First-principles data

germanium was studied in DFT (r2SCAN), where its bulk modulus equals 72 GPa. Measurements on it find a bulk modulus of 77 GPa (diamond cubic).
KNa₇Ni₂O₆ (C2/m) was studied in PBE+U, where its highest spin magnetic moment among all atomic sites equals 1.630 μ_B.
EuPbS₂ (R3̄m) was studied in SevenNet-0 (machine-learned potential), where its atomic volume equals 26.9 Å³ per atom.
Within PBE+D3(BJ), 2H-tungsten diselenide (+2.4% biaxial strain parallel to (0001)) is found to have an out-of-plane strain normal to (0001) of -0.885 %.
Ta₃CN₂ (Pmm2) (uniaxially strained by -0.8% along [100]) was studied in PET-OMAD-S (machine-learned potential), where its atomic volume equals 11.4 Å³ per atom.
HfZrNbN3 (P3m1) was studied in PET-OMat-S (machine-learned potential), where its atomic volume equals 11.6 Å³ per atom.
Within optB86b-vdW+U, Zn₂SSe (R3m) is found to have a calculated band gap Eg of 1.91 eV.
Within DFT (PBEsol), PbSi3Ge4 (P3m1) (-3% biaxial strain in the (0001) plane) is found to have a calculated band gap Eg of 0.00 eV.